DFT (r2SCAN) gives cubic NbMnCoAl in F-43m an electron DOS effective mass of 3.4 m_e, an effective density of states in the conduction band at 300 K of 1.6e+20 per cm³, an energy separation between the two lowest conduction bands of 0.04 eV, a hole effective mass of 0.80 m_e, a hole DOS effective mass of 2.4 m_e and an effective density of states in the valence band at 300 K of 9.6e+19 per cm³.
r2SCAN+U+rVV10 shifted to the HSE06 gap predicts that monoclinic MnAuCl4 in C2/c has a zero-frequency electronic refractive index of 2.76, a high-frequency relative permittivity of 7.62, a refractive index at a wavelength of 589 nm of 1.53, a birefringence Δn at long wavelengths of 0.666, a double refraction for 589 nm light of 1.229 and a threshold energy for direct absorption of 1 per micrometer of 0.96 eV.
r2SCAN+U predicts that tetragonal Cs2TlCuF6 in I4/mmm has an abs(m_spin) on Cu (SOC) of 0.75 μ_B.
DFT (r2SCAN) predicts that SrCaPdAg in F-43m has a Fermi-level density of states of 0.52 per eV per atom.
DFT (r2SCAN) gives Cu9Fe9S16 in P-42m a cell volume per atom of 17 A^3/atom. Measurements on it find a volume of 17.74 Å³/atom (diffraction).
DFT (r2SCAN) gives hexagonal ZrNb2 in P63/mmc a product of resistivity and electron mean free path along the least favourable axis of 12.3 ×10⁻¹⁶ Ω m².
DFT (r2SCAN) gives hexagonal Ca2Ni3Zn in P63/mmc an imaginary part of the interband dielectric function at 0.5 eV of 93, an imaginary part of the interband dielectric function at 0.75 eV of 51, an imaginary part of the interband dielectric function at 1 eV of 34, an imaginary part of the interband dielectric function at 1.25 eV of 32, an imaginary part of the interband dielectric function at 1.5 eV of 24 and an imaginary part of the interband dielectric function at 2 eV of 17.
DFT (r2SCAN) predicts that Ir5Sn7 in I4mm has a mean Ir Bader volume of 21.6 Å^3 and a mean Sn Bader volume of 18.8 Å^3.
DFT (r2SCAN) predicts that hexagonal Zr6IrSb2 in P-62m (remark: metallic, and in good metals electrons carry most of the heat) has a Pugh's ratio B/G of 1.86, a longitudinal acoustic velocity of 5.11 km/s, a shear wave velocity of 2.86 km/s, a Debye velocity of 3.18 km/s, a Debye temperature TD of 339 K and an amorphous limit of the lattice thermal conductivity of 0.77 W/m·K.
r2SCAN+U predicts that SrEuVO2Br2 in I4mm has a mean Sr Bader volume of 17.2 Å^3, a mean Eu Bader volume of 18.8 Å^3, a mean V Bader volume of 10.2 Å^3, a mean O Bader volume of 13.0 Å^3 and a mean Br Bader volume of 33.5 Å^3.
DFT (r2SCAN) predicts that tetragonal Ag3MnS4 in I-42m has a 4d orbital population per Ag atom (occupied states) of 9.7, a DOS-weighted average of E − EF over occupied Ag 4d states of -3.65 eV, a 3d orbital population per Mn atom (occupied states) of 5.4, a DOS-weighted average of E − EF over occupied Mn 3d states of -3.12 eV, a 3p orbital population per S atom (occupied states) of 4.8 and a DOS-weighted average of E − EF over occupied S 3p states of -3.26 eV.
DFT (r2SCAN) gives Na2PaTiS4 in P2/m a magnetization M of 0.0 μB/atom.
r2SCAN+rVV10 shifted to the HSE06 gap predicts that Fr2S2 in Immm has a calculated absorption onset relative to the band gap of 0.58 eV, a threshold energy for direct absorption of 10 per micrometer of 4.15 eV, a direct absorption coefficient at 589 nm of 0.00 per μm and a maximum theoretical PV efficiency for a 0.5-micrometer-thick absorber (direct absorption only) of 6.0 %.
r2SCAN+rVV10 gives triclinic C24H28N4O4 in P-1 a cell volume per atom of 9 A^3/atom.
DFT (r2SCAN) predicts that tetragonal La2RhPt3Sn4 in P-4m2 has a cell volume per atom of 23 A^3/atom.
DFT (r2SCAN) gives tetragonal KCe2CuS5 in I4/mcm a ΔEf of -1.7 eV per atom.